DFT results

Formula; Space group; System; Functional; Remark; Result; measured
orthorhombic ZnSiN2; Pna21; Br substituting for N (site 1 of 2), 12.5% Br; DD-RSH-CAM; doubtful: the cells may differ in a second way, such as a distortion that only some of them made, so their differences needn't come from the stated change; "calculated largest spacing between adjacent energy levels near the Fermi level 2.373 eV; calculated highest occupied to lowest unoccupied eigenvalue gap 2.373 eV"; -
GaNa3F6; R-3; neutral vacant Na site (VNa) (site 1 of 2), supercell size: 30 atoms; DFT-PBEsol; -; "calculated largest spacing between adjacent energy levels near the Fermi level 6.158 eV; calculated highest occupied to lowest unoccupied eigenvalue gap 0.000 eV"; -
MnSc2S4; C2/m; Cl substituting for S (ClS) (4-fold site), 1 out of 16; DFT (LDA); -; "calculated largest spacing between adjacent energy levels near the Fermi level 0.476 eV; calculated highest occupied to lowest unoccupied eigenvalue gap 0.000 eV"; -
AlGaNP; Pmn21; -; HISS; -; "calculated largest spacing between adjacent energy levels near the Fermi level 1.064 eV; calculated highest occupied to lowest unoccupied eigenvalue gap 1.064 eV"; -
ordered AlP0.2Sb0.8; Imm2; neutral Sb-on-P antisite defect (SbP), supercell size: 70 atoms; hybrid DFT (HSE06); -; "calculated largest spacing between adjacent energy levels near the Fermi level 1.438 eV; calculated highest occupied to lowest unoccupied eigenvalue gap 1.438 eV"; -
AgScNa2F6; R3; -; hybrid DFT (HSE06); -; "calculated largest spacing between adjacent energy levels near the Fermi level 5.234 eV; calculated highest occupied to lowest unoccupied eigenvalue gap 5.234 eV"; -
ordered Sc0.2In0.8N; Cm; neutral vacant N site (VN) (site 2 of 5), supercell size: 30 atoms; DFT-PBEsol; doubtful: the moment doesn't fit the electron count, so bands are partly filled on this k-mesh; "calculated largest spacing between adjacent energy levels near the Fermi level 1.155 eV; calculated highest occupied to lowest unoccupied eigenvalue gap 0.000 eV"; -
V2O5; P21/c; N substituting for O (N_O) (site 3 of 3), doped with 5% nitrogen; r²SCAN0; doubtful; calculated largest spacing between adjacent energy levels near the Fermi level 3.460 eV; undoped V2O5 (orthorhombic Pmmn): optical gap = 2.08 eV (powder, 300 K, UV-vis diffuse reflectance)
AlB2N3; Pm; -; hybrid DFT (HSE06); -; "calculated largest spacing between adjacent energy levels near the Fermi level 4.536 eV; calculated highest occupied to lowest unoccupied eigenvalue gap 4.536 eV"; -
YCo3O6; C2/m; Cd substituting for Co (site 1 of 2), 1 in 9; HSEsol; -; "calculated largest spacing between adjacent energy levels near the Fermi level 2.810 eV; calculated highest occupied to lowest unoccupied eigenvalue gap 0.486 eV; total spin moment per cell 1 μB; highest spin magnetic moment among all atomic sites 0.188 μB"; -
HfSTe; P21/m; neutral vacant Hf site (VHf), supercell size: 24 atoms; r²SCAN+D3(BJ); -; "calculated largest spacing between adjacent energy levels near the Fermi level 0.969 eV; calculated highest occupied to lowest unoccupied eigenvalue gap 0.969 eV"; -
Al2TiBr8; C2/c; Si substituting for Al (SiAl), 1 out of 8; HSE06+D3(BJ); doubtful; calculated largest spacing between adjacent energy levels near the Fermi level 1.551 eV; -
chalcopyrite InCuTe2; -; Sb substituting for In (SbIn), 1 out of 8; hybrid DFT (HSE06); -; "calculated largest spacing between adjacent energy levels near the Fermi level 0.551 eV; calculated highest occupied to lowest unoccupied eigenvalue gap 0.551 eV"; undoped InCuTe2 (chalcopyrite, I-42d): band gap = 0.96 eV (300 K)
ZrO2; P42/nmc; -; B1WC; -; "calculated largest spacing between adjacent energy levels near the Fermi level 5.543 eV; calculated highest occupied to lowest unoccupied eigenvalue gap 5.543 eV"; band gap = 5.8 eV (tetragonal)
Zn2Cd3BeTe6; P1; -; r²SCAN+rVV10; -; "calculated largest spacing between adjacent energy levels near the Fermi level 1.612 eV; calculated highest occupied to lowest unoccupied eigenvalue gap 1.612 eV"; -
AgBaF5; P-1; Br substituting for F (BrF) (site 2 of 5), 1 out of 20; hybrid DFT (HSE06); -; "calculated largest spacing between adjacent energy levels near the Fermi level 4.252 eV; calculated highest occupied to lowest unoccupied eigenvalue gap 2.484 eV"; -
Mg2SnSiN4; I-4; Sb substituting for Si, under -1.5% of biaxial strain in the (001) plane, 1 in 4; hybrid DFT (HSE06); -; "calculated largest spacing between adjacent energy levels near the Fermi level 2.770 eV; calculated highest occupied to lowest unoccupied eigenvalue gap 0.000 eV"; -
V2MgO2F8; -; neutral vacant vanadium site (Va_V) in a sheet, supercell size: 26 atoms; HSE03; -; "calculated largest spacing between adjacent energy levels near the Fermi level 2.189 eV; calculated highest occupied to lowest unoccupied eigenvalue gap 1.075 eV; total spin moment per cell 1 μB; highest spin magnetic moment among all atomic sites 0.636 μB"; -
OsSr2H6; Fm-3m; La substituting for Sr (LaSr), 1 out of 8; DFT-PBEsol; -; "calculated largest spacing between adjacent energy levels near the Fermi level 2.253 eV; calculated highest occupied to lowest unoccupied eigenvalue gap 0.000 eV"; -
Cd3MgSTe3; P3m1; -; PBEsol+D3(BJ); -; "calculated largest spacing between adjacent energy levels near the Fermi level 0.690 eV; calculated highest occupied to lowest unoccupied eigenvalue gap 0.690 eV"; -
ZrAg2K2Te4; C2; neutral vacant Ag site (VAg) (site 2 of 2), supercell size: 36 atoms; hybrid DFT (HSE06); -; "calculated largest spacing between adjacent energy levels near the Fermi level 1.968 eV; calculated highest occupied to lowest unoccupied eigenvalue gap 0.000 eV"; -
WZn2O4; C2/c; In substituting for Zn (InZn), 1 out of 8; hybrid DFT (HSE06); -; "calculated largest spacing between adjacent energy levels near the Fermi level 1.772 eV; calculated highest occupied to lowest unoccupied eigenvalue gap 0.000 eV"; -
4H-Ge; -; -; ωB97X; -; "calculated largest spacing between adjacent energy levels near the Fermi level 4.749 eV; calculated highest occupied to lowest unoccupied eigenvalue gap 4.749 eV"; -
CdAl2SnO6; R3; -; DFT (LDA); -; "calculated largest spacing between adjacent energy levels near the Fermi level 2.174 eV; calculated highest occupied to lowest unoccupied eigenvalue gap 2.174 eV"; -